Computed values

[GGA-PBEsol] wurtzite BeO: volume = 7 Å³ per atom; vs experiment: volume 6.90 Å³/atom (diffraction)
[HSE06] Li2MgI4 (Cmmm), Se substituting for I (5-fold site), 1 in 16: computed maximum gap around the Fermi energy = 2.803 eV, computed HOMO-LUMO gap = 1.389 eV, total magnetic moment per cell = 1 μ_B, largest on-site spin moment = 0.599 μ_B
[r²SCAN] V5W4Ru, slab cut parallel to the (101) plane, ~9 Å slab cut parallel to the {510} planes of the cubic parent structure: computed bandgap = 0.0 eV
[AM05] HfMoCr4 (F-43m), neutral Cr monovacancy (V_Cr), 24-atom supercell, elemental reference states (remark: doubtful: it includes the strain energy of another functional's geometry): energy of formation = 2.8 eV
[GGA-PBEsol] W4Mo5 (I4/mmm), W-site vanadium, dopant: V, 8.33%: N(E) within ~0.4 eV of E_F = 0.576 states/eV per atom
[r²SCAN] Pd8Cu3 (C2/m): unit cell dimension a = 8.656 Å, b-axis lattice constant = 3.798 Å, cell length c = 9.752 Å, volumetric mass density = 11.16 g cm⁻³, average nearest-neighbor distance = 2.685 Å, β (conventional cell) = 104.8 deg
[r²SCAN] K2TiS3 (C2/c), Ti-site Sc (Sc_Ti), 1/4 substitution: unit cell dimension a = 11.86 Å, b-axis lattice constant = 8.509 Å, cell length c = 6.384 Å, mean dopant-site bond length (CN = 5) = 2.499 Å, atomic volume change ΔΩ/Ω_0 = 1.068 %
[r²SCAN] TiNi3Zn2 (110) surface (P4/mmm), t_film = 3.8 Å: N(E) within ~0.2 eV of E_F = 0.743 states/eV per atom
[r²SCAN+rVV10] Pd4NiAl5 (P4/mmm): N(E) within ~0.2 eV of E_F = 0.310 states/eV per atom
[SG4] SrCo4Ge6 (I-42m), (001) surface, 12.8 Å film: N(E) within ~0.2 eV of E_F = 0.529 states/eV per atom
[r²SCAN] Pb3Sn2SeTe4 (100) surface (Imm2), t_film = 4.5 Å: conduction band minimum below the vacuum level = 3.5 eV
[vdW-DF2] Ti2VSi2 (100) surface (P4/mbm), t_film = 12.9 Å (remark: doubtful: it includes the strain energy of another functional's geometry): surface energy γ = 2.1 J/m^2